First-principles data

[MS0] Ti3FePd12 (P-6m2), neutral Ti vacancy (site 1 of 2), 48-atom cell: density of states within about 0.4 eV of the Fermi level = 0.687 states/eV per atom, spin polarisation near the Fermi level = -3.53 %, largest spin moment on one atom = 3.568 μB
[HSE06] LaYAgCu intermetallic, slab cut parallel to the (110) plane, about 8 Å thick, with Au for the outermost Ag: work function = 3.01 eV
[LDA+U] wolframite nickel tungsten oxide (remark: not the ground state): calculated band gap = 1.60 eV [experimental value: band gap = 3.0 eV (monoclinic wolframite, powder, 300 K, optical absorption)]
[r2SCAN] tetragonal AgCu2Zn3 intermetallic (P4/mmm), (110)-oriented surface, 8.0 Å film (remark: doubtful): density of states within about 0.2 eV of the Fermi level = 0.380 states/eV per atom
[LDA] SrRhCoSi2 (I-4m2): density of states within about 0.2 eV of the Fermi level = 0.392 states/eV per atom
[r2SCAN] tetragonal Ta5Mo2 intermetallic (I4/mmm): volume = 17.2 Å³ per atom
[PBEsol] tetragonal Ru3CuAl4 intermetallic (P4/mmm): elastic constant C33 = 297.9 GPa, elastic constant C44 = 117.7 GPa, Poisson's ratio (Hill average) = 0.271
[r2SCAN] alpha-silver vanadium trioxide, (001)-oriented surface, 10.6 Å film: surface energy = 0.49 J/m²
[LDA] monoclinic Y5SiSe5 (C2/m), (100)-oriented surface, 6.1 Å film (remark: doubtful: it includes the strain energy of another functional's geometry): surface energy = 1.51 J/m²
[PBEsol] hexagonal titanium manganese silicide (Ti2Mn3Si) (P6_3/mmc), (10-10)-oriented surface, 4.1 Å film: surface energy = 3.04 J/m²
[r²SCAN+D3(BJ)] 1T-palladium diselenide, atomically thin sheet, 2 layers: cleavage energy = 0.66 J/m²
[LDA] tetragonal SrIr2In2 intermetallic (I4/mmm), (100)-oriented surface, 4.5 Å film (remark: doubtful): density of states within about 0.2 eV of the Fermi level = 0.631 states/eV per atom
[MACE-MPA-0 (machine-learned potential)] trigonal SrIn2Ge2O8 (P-3): volume = 17.6 Å³ per atom
[HSE12s] W2Mo3S4Se6 (Cm): calculated band gap = 1.33 eV
[r²SCAN+rVV10] monoclinic cobalt metagermanate (C2/c) (remark: doubtful: the cell isn't fully relaxed): largest spin moment on one atom = 2.651 μB [experimental value: ordered moment = 2.86 μB (single crystal, for Co, 3 K, single-crystal neutron diffraction)]
[PBEsol] LaAlGe (P63/mmc): density of states within about 0.4 eV of the Fermi level = 0.397 states/eV per atom
[LDA] ScCo2 (Fd-3m): density of states within about 0.4 eV of the Fermi level = 1.502 states/eV per atom, spin polarisation near the Fermi level = -1.03 %, largest spin moment on one atom = 0.018 μB
[PBEsol] Cu2TeCl6, neutral Cu_Te center in a sheet, 36-atom cell: work function = 6.14 eV
[EAM (force field)] TiCuAu8 (C2/m): bulk modulus = 155 GPa
[RS-DDH] In6Se5S (P3m1), Cl substituting for S, 1 in 4 (remark: doubtful): calculated widest gap near the Fermi level = 0.669 eV
[PBEsol0] monoclinic Ca3PbGe2O8 (C2): bulk modulus = 98 GPa
[r2SCAN] purple plague (AuAl2) (Fm-3m), Pb substituting for Al, 1 in 16: density of states within about 0.4 eV of the Fermi level = 0.268 states/eV per atom
[HSEsol] orthorhombic Cu2SiS3 (Cmc2_1), (100)-oriented surface, 16.2 Å film: calculated smallest direct gap = 2.960 eV [experimental value: bulk Cu2SiS3 (Cc): band gap = 2.56 eV (powder)]
[rSCAN] monoclinic ordered PbHf0.5Ti0.5O3 (Cm), neutral V_Pb center (site 1 of 2), 30-atom cell: calculated widest gap near the Fermi level = 3.082 eV, calculated gap between filled and empty levels = 0.000 eV